compound, space group, case, experiment, theory, remark, result
B8 magnesium telluride, -, "+4.5% (0001) biaxial strain, out-of-plane dimension fixed", unstrained MgTe (F-43m): band gap 3.67 eV (2 K), M06-SX, -, "computed smallest direct gap 2.126 eV; hole mass (harmonic mean over directions) 0.291 m_e; energy relative to the unstrained cell 37.35 meV/atom; mean in-plane stress, positive in tension 4.682 GPa"
SrSnS3, Cmcm, -, -, r2SCAN, -, volume 23.1 Å³ per atom
Cd4OS3, Pmn21, -1.5% uniaxial strain along [100], -, PBEsol, -, "hole mass (harmonic mean over directions) 0.256 m_e; energy relative to the unstrained cell 0.801 meV/atom; uniaxial stress, positive in tension -0.739 GPa"
FePt2Pd6, C2/m, under +1.5% shear between [001] and [010], -, r2SCAN, -, net moment 0.64 μB per atom
TaRu, P4/mmm, uniaxial [001] strain of -1.5%, unstrained TaRu (P4/mmm): volume 15.96 Å³/atom (diffraction), SG4, -, volume 15.5 Å³ per atom
Li2InBS4, Ama2, -, -, r²SCAN0, -, computed band gap 3.52 eV
SnGe12Si, R3m, -, -, PBEsol, -, energy of formation 0.03 eV per atom
NbRuCoTi, F-43m, -, -, WC, not the ground state, net moment 0.39 μB per atom
Ni2AuZn, P4/mmm, at 5 GPa, -, HISS, doubtful: the cell isn't fully relaxed, net moment 0.50 μB per atom
Sr2RuZnO6, C2/m, -, -, r2SCAN, -, net moment 0.20 μB per atom
TaAu3, Fm-3m, -, -, MACE-MPA-0 (machine-learned potential), -, volume 17.6 Å³ per atom
TiMn2Se6, P-3m1, pressure: 4 GPa, -, rMS-RPBEl, -, net moment 0.66 μB per atom
HfSnSeTe3, Pm, -, -, PBEsol, -, density of states within about 0.2 eV of the Fermi level 0.288 states/eV per atom
Be2C3, Pnnm, -, -, r2SCAN, -, hole mass (harmonic mean over directions) 0.891 m_e
wurtzstannite copper zinc silicon selenide, -, pressure: 0.5 GPa, "Cu2ZnSiSe4 (wurtz-stannite, Pmn21) at ambient pressure: smallest direct gap 2.35 eV (300 K)", r2SCAN, -, computed smallest direct gap 0.957 eV
SrMgLiSi2, P4_2/mmc, at the lattice parameters of SrMgZnSi2, -, PBEsol, -, mean distance to the nearest neighbour 2.646 Å; mean distance from the Li site to its 4 nearest neighbours 2.658 Å